DFT results

Task: estimate the PBE+D3(BJ) result for AlOCl in Pmmn, orthorhombic.
Answer: incompressibility 49 GPa

Q: What does GGA-PBE give for ScInO3 in R32, rhombohedral?
A: The incompressibility is 163 GPa.

Task: estimate the PET-OMAD-S (machine-learned potential) result for NiAg2O4 in I4_1/a, tetragonal.
Answer: incompressibility 123 GPa

Task: estimate the rigid-ion Morse (force field) result for t-ZrO2 (remark: doubtful).
Answer: incompressibility 303 GPa
In the lab, ZrO2 (phase not stated) shows a bulk modulus of 212 GPa.

Task: estimate the PBE+D3(BJ) result for GaS in P63/mmc.
Answer: incompressibility 71 GPa

Task: estimate the SevenNet-l3i5 (machine-learned potential) result for Tl3BiSe3 in R3m, rhombohedral.
Answer: incompressibility 11 GPa

Q: What does MACE-MPA-0 (machine-learned potential) give for Cu2GaAl2 in P3m1, trigonal?
A: The incompressibility is 97 GPa.

Q: What does GGA-PBEsol give for ordered InP0.5As0.25Sb0.25 in P-4m2, tetragonal?
A: The incompressibility is 56 GPa.

Q: What does GGA-PBEsol give for Ru in Fm-3m (at 4 GPa)?
A: The incompressibility is 362 GPa.
In experiments on Ru (hcp, P63/mmc) at ambient pressure, the bulk modulus is 320.8 GPa.

Q: What does DFT-LDA give for hexagonal InN?
A: The incompressibility is 146 GPa.
In experiments on it, the bulk modulus is 126 GPa (powder).

Task: estimate the PET-OMAD-S (machine-learned potential) result for SnC7 in P-43m, cubic.
Answer: incompressibility 274 GPa

Q: What does PET-OMat-S (machine-learned potential) give for CoPtSi2 in Pm, monoclinic?
A: The incompressibility is 183 GPa.

Task: estimate the PBE+D3(BJ) result for ordered Ge0.5Sn0.5Se2 in P-3m1, trigonal.
Answer: incompressibility 37 GPa

Q: What does RPBE give for Ba2SbF in P4/mmm, tetragonal?
A: The incompressibility is 34 GPa.

Q: What does GGA-PBE give for dhcp Pd in P6_3/mmc, hexagonal (initial space group P63/mmc)?
A: The incompressibility is 168 GPa.
In experiments on Pd (Fm-3m), the bulk modulus is 195 GPa (corrected for zero-point effects).

Task: estimate the PET-OMAD-S (machine-learned potential) result for TaNb2P3 in P-3m1, trigonal.
Answer: incompressibility 182 GPa